r2SCAN meta-GGA gives a slab model of the (100) surface of Ir1 O4 Ti1 (thickness ≈ 10 Å, indexed as {110} in the underlying tetragonal cell, S substituted for the outermost O) a work function of 6.43 eV.

DFT (PBE) gives the (110) surface of TiNbGe4 (space group F222) (8.6 Å film) a work function of 4.12 eV.

DFT (PBE) gives the (010) surface plane of Ge2 Ni1 Pt1 (space group Pmc2₁, orthorhombic) (11.9 Å thin film) a work function of 4.57 eV.

DFT (PBEsol) predicts that the (100) surface of HfW (space group Cmmm) (10.0 Å film) has a work function of 3.75 eV.

r2SCAN meta-GGA gives the (10-10) surface plane of Ge1 Mn1 Nb1 (space group P-62m, hexagonal) (11.0 Å thin film) (remark: doubtful) a work function of 3.96 eV.

BLYP gives the (100) surface plane of Al2 Co1 Ni1 (space group Pmma, orthorhombic) (6.1 Å thin film) a work function of 4.24 eV.

DFT (PBE) predicts that the (010) surface plane of Ge1 Ni2 Si1 (space group P2₁/m, monoclinic) (6.8 Å thin film) has a work function of 4.61 eV.

DFT (PBEsol) predicts that the (010) surface plane of Mn1 Mo1 (space group Cmmm, orthorhombic) (12.7 Å thin film) has a work function of 4.69 eV.

SCAN gives the (010) surface of InSe (space group Pnnm) (11.1 Å film) a work function of 4.32 eV. As measured, InSe (R3m) has a work function of 4.5 eV ((001) face, XPS secondary-electron cutoff).

rev-vdW-DF2 gives the (100) surface plane of AlSb (aluminum antimonide) (space group I-4m2, tetragonal) (10.9 Å thin film) a work function of 4.41 eV. As measured, AlSb (zincblende, F-43m) has a work function of 4.86 eV.

r2SCAN meta-GGA gives a Cl-for-Te substitution (6-fold site) in a sheet of Ge1 In2 Te4 (dopant: Cl, 25%) (remark: doubtful) a work function of 4.41 eV.

DFT (PBE) gives the (100) surface plane of In1 N3 Sc1 Y1 (space group Imm2, orthorhombic) (8.4 Å thin film) a work function of 3.80 eV.